First-principles data

| Compound | Symmetry | Case | Theory | Remark | Theoretical bandgap [eV] | experiment |
|---|---|---|---|---|---|---|
| tetragonal MgCdZn2Te4 | P-4m2 | - | PBE+D3 | - | 1.41 | - |
| monoclinic HfVN2F2 | Pm | +1.5% shear, axes [100] and [010] | GGA-PBEsol | - | 0.00 | - |
| cristobalite-type boron orthophosphate | - | - | HSE06@PBE | - | 9.26 | - |
| TiMoN | I-4m2 | +1% uniaxial strain along [001] | GGA-PBEsol | - | 0.00 | - |
| cubic C (carbon) | Fd-3m | - | HSE06 | - | 5.31 | band gap = 5.5 eV (diamond) |
| monoclinic HfSiO4 (hafnium(IV) silicate) | C2 | - | GGA-PBE | - | 4.67 | HfSiO4 (amorphous): band gap = 6.0 eV |
| trigonal In3AlGa2N6 | P31m | - | PBE0@PBE | - | 2.27 | - |
| tetragonal CsRbSn2Br6 | P4/mmm | biaxial ε∥ = +3%, (100) plane | HSE06@PBE | - | 1.15 | - |
| hexagonal MgS (magnesium monosulfide) | P63mc | - | r²SCAN | - | 4.09 | - |
| CaF2 | Fm-3m | -1.5% uniaxial strain along [110] | GW (G₀W₀@PBE) | - | 10.55 | unstrained CaF2 (Fm-3m): band gap = 12.0 eV |
| monoclinic Y2Sc2AlIn3N8 | P2 | uniaxial strain ε = +0.75% along [001] | B3LYP | - | 2.50 | - |
| monoclinic lithium metaborate | - | - | PBE+D3(BJ) | - | 5.71 | optical gap = 7.56 eV (vacuum-UV transmission cutoff) |
| monoclinic K2GeBr6 | P21/c | - | PBE+D3(BJ) | - | 0.91 | - |
| trigonal Ti2MoCu3 | P3m1 | P = 15 GPa | r²SCAN | - | 0.00 | - |
| monoclinic NbWCN | Cm | - | GGA-PBE | - | 0.00 | - |
| WMoS2Te2 | P3m1 | -2% biaxial strain in the (0001) plane | SCAN | - | 0.00 | - |
| CsPbI2Br perovskite | P4/mmm | - | HSE06@PBE | - | 1.78 | - |
| orthorhombic KRb3Ni2O4 | Amm2 | biaxial ε∥ = +1.2%, (001) plane | HSE06 | - | 3.85 | - |
| Mg2GeO4 | P-3m1 | +1.6% uniaxial strain along [11-20] | r²SCAN | - | 4.21 | Mg2GeO4 (spinel, Fd-3m): optical gap = 5.1 eV (film, spectroscopic ellipsometry) |
| trigonal MgZn5O6 | P31m | biaxial ε∥ = +2%, (10-10) plane | PBE0@PBE | - | 3.45 | - |
| YScGa2O6 | P-3m1 | +3% biaxial strain in the (10-10) plane | r²SCAN | - | 3.03 | - |
| KGaSSe | - | 2D sheet | WC | - | 0.00 | - |
| InAlN2 | P-6m2 | at 16 GPa | GW (G₀W₀@PBE) | - | 2.00 | Al0.5In0.5N (alloy, wurtzite, P63mc): optical gap = 2.56 eV (film, sputtered on sapphire, degenerate n-type 10^20-10^21 cm-3, Burstein-Moss shifted) |
| orthorhombic HfTiV2O8 | Cmm2 | biaxial ε∥ = -1%, (010) plane | GGA-PBEsol | - | 0.00 | - |
| monoclinic Ga3Al2BN6 | Cm | - | HSE06@PBE | - | 4.38 | - |
| cubic V2HfSi | Fm-3m | uniaxial strain ε = +3% along [001] | LDA | doubtful | 0.00 | - |
| TiTaSiGe | Pmm2 | - | RPBE | - | 0.00 | - |
| tetragonal NaScHf2O6 | I-42m | P = 4 GPa | optB86b-vdW | - | 3.16 | - |
| tetragonal YNbO4 (yttrium orthoniobate) | P-4m2 | - | r²SCAN | - | 2.10 | YNbO4 (C2/c): optical gap = 4.4 eV (luminescence excitation spectrum) |
| monoclinic PtNiGeSi | Pm | P = 7.5 GPa | LDA | - | 0.00 | - |
| cubic K2WCuF6 | Fm-3m | - | GGA-PBE | - | 0.00 | - |
| tetragonal ZrSe2 (zirconium(IV) selenide) | P42/nmc | - | r²SCAN | - | 0.76 | ZrSe2 (P-3m1): band gap = 1.12 eV (single crystal, optical absorption) |